[PET-OMat-S (machine-learned potential)] Mg3 Pb1 S2 Se2 (Cmmm): modulus of rigidity (Hill average) = 32.55 GPa, Hill-averaged Young's modulus = 82.65 GPa, Poisson's ratio (Hill) = 0.269, polycrystalline longitudinal sound velocity = 4.660 km/s, shear sound speed (polycrystalline) = 2.618 km/s, elastic Debye temperature θ_D = 309.8 K
[SevenNet-l3i5 (machine-learned potential)] Cd1 Ge1 In2 O6 (R3): modulus of rigidity (Hill average) = 52.07 GPa, Hill-averaged Young's modulus = 139.6 GPa, second-order elastic constant C11 = 254.5 GPa, second-order elastic constant C12 = 139.4 GPa, second-order elastic constant C13 = 89.36 GPa, second-order elastic constant C33 = 195.6 GPa
[rigid-ion Morse (force field)] ZnSnO3 (R32): modulus of rigidity (Hill average) = 75.56 GPa, Hill-averaged Young's modulus = 195.8 GPa, second-order elastic constant C11 = 268.6 GPa, second-order elastic constant C12 = 112.8 GPa, second-order elastic constant C13 = 97.59 GPa, second-order elastic constant C33 = 285.7 GPa
[PBE+D3(BJ)] zinc-blende InP (F4̄3m): modulus of rigidity (Hill average) = 31.00 GPa, Hill-averaged Young's modulus = 80.24 GPa, energy relative to wurtzite = -6.74 meV per atom; vs lab value: shear modulus 33 GPa, Young's modulus 86 GPa
[SevenNet-l3i5 (machine-learned potential)] Ge1 Ni4 Si3 (R3): modulus of rigidity (Hill average) = 29.25 GPa, Hill-averaged Young's modulus = 82.81 GPa, second-order elastic constant C11 = 220.1 GPa, second-order elastic constant C12 = 139.8 GPa, second-order elastic constant C13 = 145.9 GPa, second-order elastic constant C33 = 178.6 GPa
[PET-OMat-S (machine-learned potential)] Fe1 Pd1 (C2/m): modulus of rigidity (Hill average) = 72.65 GPa, Hill-averaged Young's modulus = 194.8 GPa, Poisson's ratio (Hill) = 0.341, polycrystalline longitudinal sound velocity = 5.334 km/s, shear sound speed (polycrystalline) = 2.622 km/s, elastic Debye temperature θ_D = 375.2 K
[SevenNet-0 (machine-learned potential)] Al3 Hg1 La1 (I4mm): modulus of rigidity (Hill average) = 12.72 GPa, Hill-averaged Young's modulus = 36.08 GPa, second-order elastic constant C11 = 85.55 GPa, second-order elastic constant C12 = 62.35 GPa, second-order elastic constant C13 = 66.04 GPa, second-order elastic constant C33 = 104.1 GPa
[GGA-PBE] As2 Ga3 Sb1 (Pm), with the lattice vectors of Al₃As₂Sb (remark: doubtful): modulus of rigidity (Hill average) = 34.57 GPa, Hill-averaged Young's modulus = 85.95 GPa, Poisson's ratio (Hill) = 0.243, polycrystalline longitudinal sound velocity = 4.425 km/s, shear sound speed (polycrystalline) = 2.577 km/s, elastic Debye temperature θ_D = 288.9 K
[MACE-MPA-0 (machine-learned potential)] Cd1 Gd1 Hg1 (P6₃/mmc): modulus of rigidity (Hill average) = 30.59 GPa, Hill-averaged Young's modulus = 77.53 GPa, second-order elastic constant C11 = 121.0 GPa, second-order elastic constant C12 = 47.75 GPa, second-order elastic constant C13 = 30.46 GPa, second-order elastic constant C33 = 67.66 GPa
[EAM (force field)] Co1 Cu1 (P6̄m2): modulus of rigidity (Hill average) = 60.96 GPa, Hill-averaged Young's modulus = 159.8 GPa, second-order elastic constant C11 = 236.1 GPa, second-order elastic constant C12 = 120.5 GPa, second-order elastic constant C13 = 71.90 GPa, second-order elastic constant C33 = 267.8 GPa
[GGA-PBEsol] Li2HgGeO4 (C2221): modulus of rigidity (Hill average) = 22.26 GPa, Hill-averaged Young's modulus = 60.31 GPa, Poisson's ratio (Hill) = 0.355, polycrystalline longitudinal sound velocity = 4.132 km/s, shear sound speed (polycrystalline) = 1.961 km/s
[SevenNet-0+D3(BJ) (machine-learned potential)] H1 I2 Mg1 Na1 (P2/m): modulus of rigidity (Hill average) = 12.69 GPa, Hill-averaged Young's modulus = 33.35 GPa, Poisson's ratio (Hill) = 0.314, polycrystalline longitudinal sound velocity = 3.374 km/s, shear sound speed (polycrystalline) = 1.757 km/s, elastic Debye temperature θ_D = 201.8 K
[rigid-ion Morse (force field)] O6 Si1 Sn1 Zn2 (R3): modulus of rigidity (Hill average) = 67.81 GPa, Hill-averaged Young's modulus = 178.1 GPa, second-order elastic constant C11 = 325.7 GPa, second-order elastic constant C12 = 140.6 GPa, second-order elastic constant C13 = 67.91 GPa, second-order elastic constant C33 = 256.0 GPa
[PET-OMat-S (machine-learned potential)] Al3 B2 Ga1 P6 (P31m): modulus of rigidity (Hill average) = 62.00 GPa, Hill-averaged Young's modulus = 153.2 GPa, second-order elastic constant C11 = 177.8 GPa, second-order elastic constant C12 = 53.85 GPa, second-order elastic constant C13 = 42.66 GPa, second-order elastic constant C33 = 238.3 GPa
[PET-MAD-S 1.6 (machine-learned potential)] Ga1 N4 Sc3 (Pmmm), with the lattice vectors of Sc₃InN₄: modulus of rigidity (Hill average) = 112.1 GPa, Hill-averaged Young's modulus = 270.4 GPa, Poisson's ratio (Hill) = 0.206, polycrystalline longitudinal sound velocity = 8.071 km/s, shear sound speed (polycrystalline) = 4.910 km/s, elastic Debye temperature θ_D = 712.6 K
[SevenNet-0 (machine-learned potential)] MoRhCo2 (P3m1): modulus of rigidity (Hill average) = 38.48 GPa, Hill-averaged Young's modulus = 107.8 GPa, second-order elastic constant C11 = 271.3 GPa, second-order elastic constant C12 = 225.0 GPa, second-order elastic constant C13 = 95.17 GPa, second-order elastic constant C33 = 279.0 GPa
[MACE-MPA-0 (machine-learned potential)] Ga1 In1 S3 (R32): modulus of rigidity (Hill average) = 21.21 GPa, Hill-averaged Young's modulus = 58.47 GPa, second-order elastic constant C11 = 121.7 GPa, second-order elastic constant C12 = 77.74 GPa, second-order elastic constant C13 = 49.66 GPa, second-order elastic constant C33 = 124.5 GPa
[MACE-MPA-0 (machine-learned potential)] MnFe2Co4Ni5 (Pmm2): modulus of rigidity (Hill average) = 90.94 GPa, Hill-averaged Young's modulus = 233.2 GPa
[MACE-MPA-0 (machine-learned potential)] Al1 As1 Ga3 Sb3 (Amm2): modulus of rigidity (Hill average) = 26.55 GPa, Hill-averaged Young's modulus = 67.88 GPa
[MACE-MPA-0 (machine-learned potential)] Fe1 N1 (Fm3̄m) (remark: not the ground state): modulus of rigidity (Hill average) = 52.81 GPa, Hill-averaged Young's modulus = 131.6 GPa, second-order elastic constant C11 = 150.4 GPa, second-order elastic constant C12 = 54.36 GPa, second-order elastic constant C44 = 56.28 GPa, Poisson's ratio (Hill) = 0.246
[PET-OMat-S (machine-learned potential)] Co4 Ni1 Si10 (I4/mmm): modulus of rigidity (Hill average) = 65.84 GPa, Hill-averaged Young's modulus = 174.5 GPa, second-order elastic constant C11 = 259.7 GPa, second-order elastic constant C12 = 105.3 GPa, second-order elastic constant C13 = 134.7 GPa, second-order elastic constant C33 = 225.4 GPa
[GGA-PBEsol] Co3 Li2 O8 Ta1 (R3̄m): modulus of rigidity (Hill average) = 63.69 GPa, Hill-averaged Young's modulus = 167.2 GPa, second-order elastic constant C11 = 253.1 GPa, second-order elastic constant C12 = 112.4 GPa, second-order elastic constant C13 = 90.91 GPa, second-order elastic constant C33 = 248.0 GPa
[SevenNet-0 (machine-learned potential)] Ba2ZrNbO6 (P4/mmm): modulus of rigidity (Hill average) = 73.15 GPa, Hill-averaged Young's modulus = 188.7 GPa, second-order elastic constant C11 = 243.6 GPa, second-order elastic constant C12 = 117.7 GPa, second-order elastic constant C13 = 87.34 GPa, second-order elastic constant C33 = 272.8 GPa
[MACE-MPA-0 (machine-learned potential)] InSe (Pnnm), on the lattice of InS: modulus of rigidity (Hill average) = 14.82 GPa, Hill-averaged Young's modulus = 40.36 GPa, Poisson's ratio (Hill) = 0.362, polycrystalline longitudinal sound velocity = 3.256 km/s, shear sound speed (polycrystalline) = 1.515 km/s, elastic Debye temperature θ_D = 173.9 K; vs lab value: unstrained InSe (hexagonal): Debye temperature 190 K
[PBEsol+D3(BJ)] Mg3 O4 Zn1 (Pm3̄m): modulus of rigidity (Hill average) = 119.4 GPa, Hill-averaged Young's modulus = 292.4 GPa, second-order elastic constant C11 = 315.8 GPa, second-order elastic constant C12 = 107.4 GPa, second-order elastic constant C44 = 130.8 GPa
[PET-OMat-S (machine-learned potential)] Sb1 Sn1 V6 (Pm3̄): modulus of rigidity (Hill average) = 46.83 GPa, Hill-averaged Young's modulus = 127.5 GPa, second-order elastic constant C11 = 226.2 GPa, second-order elastic constant C12 = 116.7 GPa, second-order elastic constant C44 = 42.18 GPa
[MACE-MPA-0 (machine-learned potential)] Al2 N1 P1 (R3m): modulus of rigidity (Hill average) = 53.11 GPa, Hill-averaged Young's modulus = 137.8 GPa, second-order elastic constant C11 = 174.6 GPa, second-order elastic constant C12 = 76.63 GPa, second-order elastic constant C13 = 67.12 GPa, second-order elastic constant C33 = 262.1 GPa
[PET-MAD-S 1.6 (machine-learned potential)] C8 Ta4 W3 Zr1 (R3m): modulus of rigidity (Hill average) = 145.6 GPa, Hill-averaged Young's modulus = 371.4 GPa, second-order elastic constant C11 = 457.9 GPa, second-order elastic constant C12 = 176.2 GPa, second-order elastic constant C13 = 195.5 GPa, second-order elastic constant C33 = 431.0 GPa
[PET-OMat-S (machine-learned potential)] Al1 As1 Ga1 In2 Sb3 (Cm): modulus of rigidity (Hill average) = 23.62 GPa, Hill-averaged Young's modulus = 60.12 GPa, Poisson's ratio (Hill) = 0.273, Vickers hardness predicted by an empirical model = 3.566 GPa, polycrystalline longitudinal sound velocity = 3.863 km/s, shear sound speed (polycrystalline) = 2.159 km/s
[GGA-PBEsol] Al1 Ga1 Sb2 (P3m1): modulus of rigidity (Hill average) = 29.03 GPa, Hill-averaged Young's modulus = 73.57 GPa, second-order elastic constant C11 = 95.89 GPa, second-order elastic constant C12 = 35.02 GPa, second-order elastic constant C13 = 25.05 GPa, second-order elastic constant C33 = 111.9 GPa
[PET-OMat-S (machine-learned potential)] α-Sn (Fd3̄m): modulus of rigidity (Hill average) = 17.57 GPa, Hill-averaged Young's modulus = 44.93 GPa, second-order elastic constant C11 = 48.68 GPa, second-order elastic constant C12 = 26.43 GPa, second-order elastic constant C44 = 23.87 GPa, Poisson's ratio (Hill) = 0.279; vs lab value: C11 69 GPa (gray tin, 300 K), C12 29 GPa (diamond), C44 36.2 GPa (gray tin, 300 K); Sn (I41/amd): Young's modulus 50 GPa, Poisson's ratio 0.33 (293 K, annealed); Sn (β (tetragonal), I41/amd): shear modulus 20.6 GPa
[GGA-PBE] hexagonal CdTe: modulus of rigidity (Hill average) = 12.82 GPa, Hill-averaged Young's modulus = 34.33 GPa, second-order elastic constant C11 = 53.57 GPa, second-order elastic constant C12 = 28.93 GPa, second-order elastic constant C13 = 22.99 GPa; vs lab value: CdTe (F-43m): shear modulus 14.2 GPa; CdTe (zincblende, F-43m): Young's modulus 37 GPa